{"formula": "cubic Fe4Co3Pd", "sg": "#229", "case": "+3% strain applied along the [111] axis", "xc": "LDA", "net moment [μB per atom]": 2.03}
{"formula": "cubic Mg7V", "sg": "#225", "xc": "PBEsol", "remark": "not the ground state", "density of states within about 0.2 eV of the Fermi level [states/eV per atom]": 0.760, "spin polarisation near the Fermi level [%]": 9.91, "largest spin moment on one atom [μB]": 2.379}
{"formula": "LiNbO3-type ZnTiO3", "sg": "R3c", "xc": "PBEsol", "energy of formation [eV per atom]": -2.46, "lab value": "ZnTiO3 (R-3): formation enthalpy -309.1 kcal/mol (298 K)"}
{"formula": "orthorhombic ZrTi2N3", "sg": "#71", "case": "-0.5% isotropic strain within the (001) plane", "xc": "PET-OMAD-S (machine-learned potential)", "energy relative to the unstrained cell [meV/atom]": 0.743, "mean in-plane stress, positive in tension [GPa]": -2.402}
{"formula": "trigonal TiMoSeTe3", "sg": "#156", "xc": "rSCAN", "remark": "doubtful: it includes the strain energy of another functional's geometry", "energy of formation [eV per atom]": -0.62}
{"formula": "hexagonal Ti3MoS8", "sg": "#187", "xc": "GFN1-xTB (tight binding)", "remark": "doubtful: it relaxed to a cell whose proportions differ from the given one's by over 8%; without LO-TO splitting", "top optical phonon [cm⁻¹]": 393}
{"formula": "hexagonal PdNi", "sg": "#187", "xc": "EAM (force field)", "bulk modulus [GPa]": 152}
{"formula": "monoclinic In2P3", "sg": "#12", "xc": "TPSS", "density of states within about 0.2 eV of the Fermi level [states/eV per atom]": 0.217}
{"formula": "rhombohedral PbCdSe2", "sg": "#166", "xc": "r²SCAN", "mean electron mass [electron masses]": 0.19}
{"formula": "orthorhombic ordered Mg0.5Cd0.5Se0.5Te0.5", "sg": "#25", "xc": "PET-OMat-S (machine-learned potential)", "remark": "without LO-TO splitting", "top optical phonon [cm⁻¹]": 254}
{"formula": "Fe3Co3Mg2C2", "sg": "P4mm", "case": "+1% uniaxial strain along [110], other dimensions held", "xc": "PBEsol", "mean distance to the nearest neighbour [Å]": 2.029, "shortest distance from Co to its first shell of neighbours [Å]": 1.869, "longest distance from Co to its first shell of neighbours [Å]": 1.885}
{"formula": "tetragonal Ca7Fe4Pb13", "sg": "#83", "xc": "PBE", "net moment [μB per atom]": 0.36}
{"formula": "tetragonal Fe2Co3Ni3", "sg": "#115", "xc": "MEAM (force field)", "shear modulus (Hill average) [GPa]": 84.11, "Young's modulus (Hill average) [GPa]": 221.3, "elastic constant C11 [GPa]": 280.0, "elastic constant C12 [GPa]": 163.7, "elastic constant C13 [GPa]": 158.8, "elastic constant C33 [GPa]": 278.9}
{"formula": "paraelectric SbSI", "sg": "#62", "case": "+1.2% strain applied along the [010] axis", "xc": "r2SCAN+D3(BJ)", "volume [Å³ per atom]": 30.2, "lab value": "unstrained SbSI (Pnma): volume 29.73 Å³/atom (diffraction)"}
{"formula": "tetragonal ordered ZnTe0.5S0.5", "sg": "#123", "xc": "PBEsol", "density [g/cm³]": 6.187, "mean distance to the nearest neighbour [Å]": 2.690, "lattice constant a [Å]": 3.805, "lattice constant c [Å]": 5.384, "mean distance from the Zn site to its 6 nearest neighbours [Å]": 2.691}
{"formula": "Na2ZnGeO4", "sg": "C2221", "xc": "HSE06@PBE", "computed smallest direct gap [eV]": 4.562}
{"formula": "monoclinic ordered Ge0.5Si0.5O2", "sg": "#4", "case": "constrained to the SnSiO4 lattice", "xc": "PBEsol", "remark": "doubtful", "mean distance from the Ge site to its 4 nearest neighbours [Å]": 1.738}
{"formula": "CoNiTe2", "sg": "P-3m1", "case": "-1% uniaxial strain along [0001]", "xc": "SevenNet-l3i5 (machine-learned potential)", "lowest optical phonon at the zone centre (negative if imaginary) [cm⁻¹]": -28.54}
{"formula": "tetragonal PbTiO3", "sg": "#99", "xc": "r²SCAN", "volume [Å³ per atom]": 13.2, "lab value": "volume 12.62 Å³/atom (298 K, diffraction)"}
{"formula": "rhombohedral ScAlO3", "sg": "#161", "xc": "MACE-MPA-0 (machine-learned potential)", "bulk modulus [GPa]": 180, "lab value": "ScAlO3 (GdFeO3-type perovskite, Pnma): bulk modulus 218 GPa (isothermal, from high-pressure compression)"}
{"formula": "SiGe", "sg": "Pmna", "case": "+4.5% shear strain between [100] and [010]", "xc": "MS2", "lowest optical phonon at the zone centre (negative if imaginary) [cm⁻¹]": 77.04}
{"formula": "trigonal YLuO3", "sg": "#164", "xc": "PET-MAD-S 1.6 (machine-learned potential)", "volume [Å³ per atom]": 13.1}
{"formula": "orthorhombic FeGeSi", "sg": "#69", "xc": "MACE-MPA-0 (machine-learned potential)", "energy of formation [eV per atom]": -0.11}
{"formula": "monoclinic As2I2F11", "sg": "#5", "xc": "rev-vdW-DF2", "volume [Å³ per atom]": 16.8}
{"formula": "orthorhombic ordered Sn0.5Ge0.5N", "sg": "#46", "case": "-1.5% isotropic strain within the (001) plane", "xc": "GLLB-SC", "hole mass (harmonic mean over directions) [m_e]": 0.615}
{"formula": "rhombohedral Zn2AsBr", "sg": "#160", "case": "[0001]–[1-100] shear strain: +2.25%", "xc": "PET-OMat-S (machine-learned potential)", "remark": "doubtful: it relaxed to a cell whose proportions differ from the given one's by over 8%", "lowest optical phonon at the zone centre (negative if imaginary) [cm⁻¹]": 38.46}
{"formula": "Ni2GeSi", "sg": "P21/m", "case": "+2.4% uniaxial strain along [100]", "xc": "CHGNet 0.3.0 (machine-learned potential)", "volume [Å³ per atom]": 12.9}
{"formula": "Al2S3", "sg": "Cc", "case": "on the lattice of Ga2S3", "xc": "HSE06@PBE", "computed smallest direct gap [eV]": 4.022, "lab value": "unstrained Al2S3 (α, P61): band gap 4.1 eV (300 K)"}
{"formula": "monoclinic Mg5ZnO6", "sg": "#8", "xc": "SevenNet-0 (machine-learned potential)", "energy of formation [eV per atom]": -2.47}
{"formula": "monoclinic CrMnPGe", "sg": "#8", "xc": "PBEsol", "remark": "doubtful", "volume [Å³ per atom]": 12.4}
{"formula": "monoclinic Ti4Mo4C5", "sg": "#8", "case": "ε_biax = +2% in the (010) plane, all other strains zero", "xc": "r²SCAN", "density of states within about 0.4 eV of the Fermi level [states/eV per atom]": 0.512, "energy relative to the unstrained cell [meV/atom]": 15.64, "mean in-plane stress, positive in tension [GPa]": 9.939}
{"formula": "hexagonal WS2", "sg": "#194", "case": "+1.5% strain applied along the [1-100] axis", "xc": "GLLB-SC", "hole mass (harmonic mean over directions) [m_e]": 0.620, "lab value": "WS2 (single layer, P63/mmc): hole mass 0.39 m_e (monolayer, film, 300 K, parabolic fit of ARPES bands)"}